Simulation summary

PBE run on rhombohedral ordered In1.5Ga0.5O3 (space group R3), biaxially strained by -2% in the (0001) plane finished: volume = 12 Å3/atom
PBEsol run on trigonal SrSiSb2 (space group P3m1) finished: volume = 33 Å3/atom
PET-OMAD-S (machine-learned potential) run on monoclinic WMo2N3 (space group Cm) finished: volume = 10 Å3/atom
PBEsol run on monoclinic TiTaVSi6 (space group P2), +3% strain along [010], no Poisson relaxation finished: density of states N(E) averaged over approximately EF ± 0.2 eV = 0.323 states/eV per atom, strain energy = 16.13 meV atom⁻¹, uniaxial stress (tension positive) = 12.45 GPa
PBEsol run on hexagonal Pd6AlBBi (space group P-6) finished: volume = 15 Å3/atom
r2SCAN run on θ-Al2O3 (space group C2/m), biaxially strained by -1.5% in the (001) plane finished: calculated smallest valence-to-conduction band gap at the same k-point = 6.097 eV [experiment: unstrained Al2O3 (α, R-3c): band gap = 8.8 eV (300 K)]
PBE run on alpha-Hf finished: elastic stiffness c33 = 195.8 GPa, elastic stiffness c44 = 54.69 GPa, isotropically averaged Drude plasma energy = 4.135 eV, Drude plasma frequency for light polarized in the basal plane = 4.074 eV, intraband plasma frequency ωp (E ∥ c) = 4.255 eV, orientation-averaged ρλ product = 13.86 10⁻¹⁶ Ω m² [experiment: C33 = 204.4 GPa (single crystal), C44 = 55.7 GPa (single crystal, 300 K)]
LDA run on tetragonal ordered MnS0.5Se0.5 (space group P4mm) finished: volume = 17 Å3/atom
PBE run on rhombohedral YAlO3 (space group R-3c) finished: density = 5.237 g/cm3, mean NN distance = 1.977 angstrom, unit-cell edge length a = 5.311 angstrom, c lattice constant = 12.76 angstrom, shortest distance between aluminum and a neighbouring atom = 1.912 angstrom [experiment: YAlO3 (orthorhombic, Pnma): density = 5.35 g/cm³ (single crystal, undoped)]
PBE run on tetragonal MgMnGe (space group P4/nmm), -1.5% uniaxial strain parallel to [001] finished: mean strain normal to the load axis = 0.339 %
LDA run on O1-CoO2 finished: calculated VBM–CBM gap = 0.0 eV
SevenNet-l3i5 (machine-learned potential) run on stannite-type Cu2FeSnSe4, biaxially strained by +1% in the (001) plane finished: volume = 24 Å3/atom
PET-MAD-S 1.6+D3(BJ) (machine-learned potential) run on tetragonal InAl2F9 (space group P4/mmm) finished: VRH shear modulus G = 52.87 GPa, isotropic Young's modulus in the Voigt–Reuss–Hill (VRH) scheme = 137.9 GPa, elastic stiffness c11 = 287.2 GPa, elastic stiffness c12 = 35.34 GPa, elastic stiffness c13 = 30.21 GPa, elastic stiffness c33 = 293.1 GPa
GLLB-SC run on W2MoS3Se3, sheet, +1% biaxial strain in its plane finished: calculated VBM–CBM gap = 2.0 eV
SevenNet-0 (machine-learned potential) run on InGaS3 (space group R3c) finished: volume = 21 Å3/atom
HSE06 run on monoclinic SnPtS2Se2 (space group P2/m) finished: calculated VBM–CBM gap = 0.8 eV
PBE run on monoclinic YTaO4 (space group C2/m) finished: shortest distance between tantalum and a neighbouring atom = 1.845 angstrom
PBE run on rhombohedral ordered In0.4Ga0.2Al0.4Sb (space group R3m), +1% uniaxial strain parallel to [1-100] finished: volume = 33 Å3/atom
r2SCAN run on monoclinic Hf2Zr3VN6 (space group C2), +1.5% uniaxial strain parallel to [010] finished: volume = 12 Å3/atom
PET-MAD-S 1.6 (machine-learned potential) run on hexagonal ordered Hf0.5Zr0.5N (space group P-6m2), biaxially strained by -2.4% in the (0001) plane (remark: without LO-TO splitting) finished: maximum zone-center phonon frequency (no LO-TO splitting) = 670 cm⁻¹
TPSS run on ScGa3B3 (space group R3m) finished: density of states N(E) averaged over approximately EF ± 0.2 eV = 0.339 states/eV per atom
MACE-MPA-0 (machine-learned potential) run on KBiTi2O6 (space group Amm2) finished: formation energy = -2.6 eV atom⁻¹
PBE run on rhombohedral ZnSnBi2 (space group R3m), sheared by +3% between the [11-20] and [0001] axes finished: density of states N(E) averaged over approximately EF ± 0.2 eV = 0.170 states/eV per atom, ⟨vF⟩ = 5.656 10⁵ m/s, strain energy = 1.080 meV atom⁻¹, shear stress τ = 0.277 GPa
SevenNet-l3i5 (machine-learned potential) run on orthorhombic ordered Ba0.5Sr0.5RuO3 (space group Imm2), biaxially strained by +2% in the (001) plane finished: volume = 13 Å3/atom